MACE-MPA-0 (machine-learned potential) predicts that Ag2CdGeSe3Te (Cm) has a cell volume per atom of 28.9 Å³/atom.
PET-OMat-S (machine-learned potential) predicts that Nb5Ag3 (C2/m) has a cell volume per atom of 18.2 Å³/atom.
DFT-r2SCAN predicts that Na2AlH5 (P4/mmm) has a cell volume per atom of 11.9 Å³/atom.
Experimentally, C7H3F2N (P21/m) at ambient pressure has a volume of 11.80 Å³/atom (172 K, diffraction). r2SCAN+D3(BJ) predicts that C7H3F2N (P2_1/m) (at 2 GPa) has a cell volume per atom of 10.0 Å³/atom.
DFT-r2SCAN gives SrAg3Ga (I4mm) a cell volume per atom of 22.7 Å³/atom.
DFT (LDA) gives LaYO3 (P-6m2) (+0.8% biaxial strain in the (0001) plane) a cell volume per atom of 20.1 Å³/atom.
PET-OMat-S (machine-learned potential) predicts that Ru2Al3 (I4/mmm) has a cell volume per atom of 13.8 Å³/atom.
WC predicts that MgZn3Se4 (P-43m) has a cell volume per atom of 23.3 Å³/atom.
DFT-r2SCAN gives AgNi4Sn (F-43m) a cell volume per atom of 13.1 Å³/atom.
As measured, unstrained LuVO4 (I41/amd) has a volume of 12.80 Å³/atom (298 K, diffraction). DFT-r2SCAN gives zircon LuVO4 (+0.5% uniaxial deformation along [110]) a cell volume per atom of 12.9 Å³/atom.
HSE12s+SOC predicts that Y3Ru2Al (P4/mmm) has a cell volume per atom of 20.8 Å³/atom.
SevenNet-l3i5 (machine-learned potential) gives MgInSnSb (P4mm) a cell volume per atom of 26.1 Å³/atom.